Simulation summary

Within HSE06, ordered Cd₀.₂₅Zn₀.₇₅O in P4̄3m is found to have a computed smallest valence-to-conduction band gap at the same k-point of 1.906 eV. Experimentally, Cd0.25Zn0.75O (alloy, P63mc) has a band gap of 2.46 eV (film, near-band-edge luminescence).
Within r2SCAN, IrNaK₂H₆ in Fm3̄m (-1.6% isotropic strain within the (110) plane) is found to have a softest optical mode frequency at q = 0 (negative if unstable) of 129.7 1/cm, a mean clamped-ion dielectric constant of 3.239 and a mean long-wavelength refractive index of 1.800.
Within r2SCAN, HfRhNiCu in Pmmm (-0.8% biaxial strain in the (001) plane) is found to have a softest optical mode frequency at q = 0 (negative if unstable) of 130.1 1/cm.
Within BKS (force field), coesite (silica) in C2/c is found to have a volume of 11.6 Å^3/atom. Measurements on it find a volume of 11.45 Å³/atom (diffraction).
Ga₄SrO₇ in C2/c was studied in HSE06, where its a equals 13.51 Å, its length of lattice vector b equals 9.237 Å, its unit cell dimension c equals 5.719 Å, its ρ_calc equals 4.628 g/cm^3, its mean nearest-neighbor separation equals 1.879 Å and its lattice angle β of the conventional cell equals 105.8 degrees. In experiments on it, a = 13.462, b = 9.22, c = 5.708 Å (powder XRD, on the paper's own axes).
wurtzite boron arsenide in P6₃mc (+1% isotropic strain within the (101̄0) plane) was studied in DD-r2SCANH, where its computed smallest valence-to-conduction band gap at the same k-point equals 2.907 eV. When unstrained BAs (zinc blende, F-43m) is measured, the smallest direct gap is 4.12 eV (300 K, spectroscopic ellipsometry).
Al₂PtIr in P4/mmm was studied in optPBE-vdW, where its θD from the mean sound velocity equals 359.2 K.
Within PBEsol, MnCaF₆ in R3̄m is found to have a magnetic moment of 0.38 μB per atom.
InPdY in P6̄2m was studied in HSE06, where its softest optical mode frequency at q = 0 (negative if unstable) equals 80.75 1/cm.
Rb2PdH6 in Fm-3m (-1.6% uniaxial strain along [110]) was studied in r2SCAN, where its total (electronic + ionic) dielectric constant equals 5.3.
Within PBEsol, Cd₂Zn₂Se₃Te in Pm is found to have an incompressibility of 52 GPa.
Within LDA, RbBrF₂ in P6₃/mmc (shear strain of +0.75% between the [0001] and [11̄00] directions) is found to have a strain energy of -0.004 meV per atom and a τ_shear of -0.019 GPa.